Calculated properties

HSE06@PBE run on InAlPAs (P3m1), (11-20) face, 4.1 Å thick film finished: CBM depth below vacuum = 3.4 eV
GGA-PBE run on HfZrTi2N4 (R-3m), (11-20) surface, 6.3 Å film finished: average nearest-neighbor distance = 2.050 angstrom, film thickness measured between the outermost atomic centers = 4.587 angstrom, minimum atomic pair distance r_min = 1.970 angstrom
GGA-PBEsol run on Sc2AlN3 (C2/m) finished: cell parameter a = 15.95 angstrom, b-axis length = 3.074 angstrom, unit cell dimension c = 5.355 angstrom, ρ = 4.255 g/cm3, average nearest-neighbor distance = 2.128 angstrom, conventional unit cell angle β = 109.2 deg
PBE0@PBE run on SbAsI6 (R3), atomically thin sheet, 2L (remark: doubtful) finished: CBM depth below vacuum = 3.4 eV
GGA-PBE run on AgCuAu3Sn3 (Pm) finished: electronic density of states near the Fermi level (within about 0.4 eV) = 0.410 states/eV per atom
GGA-PBEsol run on PbSb2O6 (P-31m), (11-20) surface, 10.8 Å film finished: valence band maximum below the vacuum level = 7.3 eV
PBE+D3(BJ) run on Al5PAs3Sb (R3m), (11-20) face, 6.1 Å thick film finished: CBM depth below vacuum = 5.0 eV
GGA-PBEsol run on In4AlP5 (R3m), (11-20) face, 8.3 Å thick film finished: theoretical bandgap energy = 1.4 eV [measured: Al0.2In0.8P (P63mc): band gap 1.8 eV (nanostructure, 300 K, broad cathodoluminescence peak assigned to the shell)]
GGA-PBEsol run on TiWGe2Si2 (C2), (100) face, 4.2 Å thick film finished: electronic density of states near the Fermi level (within about 0.2 eV) = 0.604 states/eV per atom
WC run on PdCd3, film, in (111) orientation,, around 7 Å in thickness finished: electronic density of states near the Fermi level (within about 0.2 eV) = 0.446 states/eV per atom
HSE03 run on rock-salt silver(I) chloride (Fm-3m), (001) face, 10.9 Å thick film finished: theoretical E_g^dir = 3.564 eV [measured: bulk AgCl (Fm-3m): smallest direct gap 5.1 eV (roughly, at an unstated temperature, from the absorption edge)]
GGA-PBEsol run on CrF3 (chromium trifluoride) (R-3c), (10-10) face, 4.3 Å thick film finished: valence band maximum below the vacuum level = 7.0 eV
GGA-PBEsol run on AgBiBa6N2 (P-6m2) (remark: doubtful) finished: electronic density of states near the Fermi level (within about 0.4 eV) = 0.563 states/eV per atom
GGA-PBEsol run on PtAu (P-6m2), (11-20) surface, 9.7 Å film finished: surface formation energy = 1.7 J/m2
GGA-PBE run on MnP-type platinum monogermanide (Pnma) finished: electronic density of states near the Fermi level (within about 0.2 eV) = 0.248 states/eV per atom
PW91 run on LaCuNCl (R3m), (11-20) face, 8.0 Å thick film finished: theoretical E_g^dir = 2.043 eV